With r2SCAN meta-GGA, we obtain for 9R-zinc monosulfide a total (electronic + ionic) dielectric constant of 8.4. Experimentally, ZnS (phase not stated) has a static permittivity of 8.4. With r2SCAN meta-GGA, we obtain for tetragonal cesium rubidium rhenium oxide (CsRb2ReO4) (I-4) (+0.8% (001) biaxial strain) a total (electronic + ionic) dielectric constant of 8.4. Calculations on monoclinic ordered AgBTe0.5SSe0.5 (C2) with DFT (PBEsol) yield a total (electronic + ionic) dielectric constant of 13.0. With r2SCAN meta-GGA, we obtain for scheelite-type hafnium(IV) silicate (I4_1/a) (under biaxial strain of +2.4% in the (110) plane, other dimensions fixed) a total (electronic + ionic) dielectric constant of 15.7. Experiment gives unstrained HfSiO4 (I41/amd) a static permittivity of 9.71 (powder, LCR meter at 1 MHz). Calculations on orthorhombic ordered Al0.75Ga0.25P0.5As0.5 (Amm2) (uniaxial strain ε = -0.8% along [100]) with DFT (PBEsol) yield a total (electronic + ionic) dielectric constant of 11.7. With DFT (PBEsol), we obtain for monoclinic Cs2LiAgThO4 (Cm) a total (electronic + ionic) dielectric constant of 13.6. With r2SCAN meta-GGA, we obtain for monoclinic ordered FrCs0.5K1.5Cl3 (C2/m) (with the lattice vectors of Fr2CsK3Br6) a total (electronic + ionic) dielectric constant of 8.2. Calculations on SrHOBr (P63mc) (on the lattice of SrHOCl) with r2SCAN meta-GGA yield a total (electronic + ionic) dielectric constant of 5.9. Calculations on 8H-carborundum (pressure: 6 GPa) with r2SCAN meta-GGA yield a total (electronic + ionic) dielectric constant of 9.8. When SiC (hexagonal, P63mc) at ambient pressure is measured, the static permittivity is 10 (300 K). With DFT (PBEsol), we obtain for rhombohedral cadmium metastannate (uniaxial strain ε = -1.5% along [11-20]) (remark: doubtful) a total (electronic + ionic) dielectric constant of 12.7. With DFT (PBEsol), we obtain for γ-magnesium orthogermanate a total (electronic + ionic) dielectric constant of 8.6. With r²SCAN+D3(BJ), we obtain for Na5CuO4 (C2/m) (remark: doubtful) a total (electronic + ionic) dielectric constant of 7.5. Calculations on monoclinic Na2LaBiTeS3 (Pm) (uniaxial strain ε = -0.5% along [001]) with r2SCAN meta-GGA yield a total (electronic + ionic) dielectric constant of 26.9. With DFT (PBEsol), we obtain for rhombohedral SrZnC2O6 (R-3) a total (electronic + ionic) dielectric constant of 12.0. With r2SCAN meta-GGA, we obtain for monoclinic lead monosulfide (P2_1/m) a total (electronic + ionic) dielectric constant of 35.2. Experiment gives PbS (Fm-3m) a static permittivity of 175 (Lyddane-Sachs-Teller relation with measured phonon frequencies). Calculations on Pb3ZnS3Te (R3m) with DFT (PBEsol) yield a total (electronic + ionic) dielectric constant of 27.3. With DFT (PBEsol), we obtain for tetragonal barium magnesium zirconium selenide (BaMgZrSe4) (P4/nbm) (+1.6% (001) biaxial strain) a total (electronic + ionic) dielectric constant of 8.6. Calculations on orthorhombic ordered Al0.8Ga0.2N (Immm) (-3.6% (001) biaxial strain) with DFT (PBEsol) yield a total (electronic + ionic) dielectric constant of 18.8. With r²SCAN+D3(BJ)-ATM, we obtain for rhombohedral Mg4S5O3 (R3) a total (electronic + ionic) dielectric constant of 10.7. With r2SCAN meta-GGA, we obtain for monoclinic yttrium scandium aluminum nitride (YScAl2N4) (C2/m) a total (electronic + ionic) dielectric constant of 33.9. With r2SCAN meta-GGA, we obtain for triclinic BaAlGaSiSe6 (P1) a total (electronic + ionic) dielectric constant of 13.1. With DFT (PBEsol), we obtain for monoclinic rubidium silver gold sulfide (RbAg2AuS2) (C2/m) a total (electronic + ionic) dielectric constant of 9.0. With r2SCAN meta-GGA, we obtain for monoclinic ordered AgAlS0.5Te0.5Se (C2) a total (electronic + ionic) dielectric constant of 8.7. With r²SCAN+D4, we obtain for Cs2SrCdCl6 (Fm-3m) (-1.6% biaxial strain in the (110) plane) a total (electronic + ionic) dielectric constant of 9.7. With r2SCAN meta-GGA, we obtain for monoclinic Sr2SiF8 (C2/m) a total (electronic + ionic) dielectric constant of 5.9. With r2SCAN meta-GGA, we obtain for cubic Na3AgCl3Br (Pm-3m) a total (electronic + ionic) dielectric constant of 8.1. Calculations on rhombohedral potassium sodium yttrium chloride (KNa2YCl6) (R3) with r2SCAN meta-GGA yield a total (electronic + ionic) dielectric constant of 5.6. With r2SCAN meta-GGA, we obtain for hexagonal francium lutetium sulfide (FrLuS2) (P6_3/mmc) a total (electronic + ionic) dielectric constant of 12.0. With DFT (PBEsol), we obtain for hexagonal Sr3BAsO3 (P6_3/mmc) a total (electronic + ionic) dielectric constant of 12.7. With r2SCAN meta-GGA, we obtain for 2H-YCuO2 (P63/mmc) (+2.4% shear strain between [11-20] and [1-100]) a total (electronic + ionic) dielectric constant of 10.3. With DFT (PBEsol), we obtain for Ti4Pt4SnSi3 (I-42m) (remark: doubtful) a total (electronic + ionic) dielectric constant of 23.9. Calculations on triclinic cesium lithium nitride (CsLi2N) (P1) with DFT (PBEsol) (remark: doubtful) yield a total (electronic + ionic) dielectric constant of 25.5.